We ran EAM (force field) on CoNiAg6 (Cmmm) (remark: without LO-TO splitting) and found that its top zone-centre optical mode is 220 1/cm.
When Cu3AuS2 (R32) is calculated with MACE-MPA-0 (machine-learned potential) (remark: without LO-TO splitting), the top zone-centre optical mode is 426 1/cm.
We ran PET-OMat-S+D3(BJ) (machine-learned potential) on Sc2In2SeS5 (Cm) (remark: without LO-TO splitting) and found that its top zone-centre optical mode is 374 1/cm.
We ran MACE-MPA-0 (machine-learned potential) on MnLi3Zn4 (P4/mmm) (remark: without LO-TO splitting) and found that its top zone-centre optical mode is 315 1/cm.
We ran DFT-PBEsol on ScCr2B6 (P6/mmm) (remark: without LO-TO splitting) and found that its top zone-centre optical mode is 964 1/cm.
When hexagonal close-packed Ru (biaxial ε∥ = +0.8%, (0001) plane) is calculated with EAM (force field) (remark: without LO-TO splitting), the top zone-centre optical mode is 330 1/cm.
When HfCoNiSi3 (R3m) is calculated with PET-OMat-S (machine-learned potential) (remark: without LO-TO splitting), the top zone-centre optical mode is 335 1/cm.
We ran SevenNet-l3i5+D3(BJ) (machine-learned potential) on Zn2In3AlO8 (R-3m) (remark: without LO-TO splitting) and found that its top zone-centre optical mode is 610 1/cm.
When Nb2Co2Al (Immm) is calculated with SevenNet-0 (machine-learned potential) (remark: without LO-TO splitting), the top zone-centre optical mode is 352 1/cm.
When Nb2Fe2In (P4/mbm) is calculated with MACE-MPA-0 (machine-learned potential) (remark: without LO-TO splitting), the top zone-centre optical mode is 175 1/cm.
When Ag3BrI2 (Imm2) is calculated with DFT-PBEsol (remark: without LO-TO splitting), the top zone-centre optical mode is 136 1/cm.
When cinnabar-type HgSe (external pressure of 2 GPa) is calculated with DFT (LDA) (remark: without LO-TO splitting), the top zone-centre optical mode is 210 1/cm. Measurements on HgSe (F-43m) at ambient pressure find a highest zone-centre phonon of 132 cm⁻¹ (far-infrared reflectivity).